Computed values

[revPBE+D3(BJ)] ZnSe (P4/nmm, no. 129), +1.5% isotropic strain within the (001) plane: average volume per atom = 20.4 Å3/atom; vs measured: unstrained ZnSe (F-43m): volume 22.76 Å³/atom (diffraction)
[SevenNet-0 (machine-learned potential)] CuNaO (I4/mmm, no. 139), -3.6% biaxial strain parallel to (001), zero out-of-plane strain: total energy per atom referenced to zero strain = 17.39 meV/atom, average in-plane normal stress (+ tensile, − compressive) = -5.449 GPa
[PBE] W2TeO9 (Cmmm, no. 65), [001]–[010] shear strain: +4.5%: calculated E_gap = 0.59 eV
[PBE] GaInAsSb (Pmm2, no. 25): heat of formation = -0.17 eV atom⁻¹
[PBE] AlNi5Dy (Pnma, no. 62): average volume per atom = 13.4 Å3/atom
[HSE06] YSb3Te6, nanosheet, in the unit cell of BiSb3Te6 (remark: doubtful): ionization potential = 5.60 eV
[PBEsol] BiOCl, nanosheet: ionization potential = 7.34 eV
[PBEsol] TiW2Ta (Pmmm, no. 47), in the unit cell of TaW2Mo: average nearest-neighbor distance = 2.744 Å, average nearest-neighbor distance at the 8-coordinate Ti site = 2.750 Å
[PBEsol] MnLi6O4 (P6_3mc, no. 186): volumetric mass density = 2.615 g cm⁻³, average nearest-neighbor distance = 1.904 Å, a = 6.746 Å, c = 5.174 Å, average nearest-neighbor distance at the 3-coordinate Li site = 2.008 Å
[PBEsol] Ga2Cs2Br3Cl3 (Fmm2, no. 42): m_h* (harmonic average over directions) = 0.551 m_e
[PET-OMAD-S (machine-learned potential)] AlGaAsSb (R3m, no. 160), +1.6% isotropic strain within the (0001) plane: minimum optical phonon frequency ω_min at the Γ point (imaginary modes negative) = 55.01 cm^-1
[PW91] SnZrBa2O6 (P4/mmm, no. 123), ordered P4/mmm structure with 33% unlike-atom pairs (remark: doubtful: it includes the strain energy of another functional's geometry): relative energy vs. I4/m ordering = 17.02 meV/atom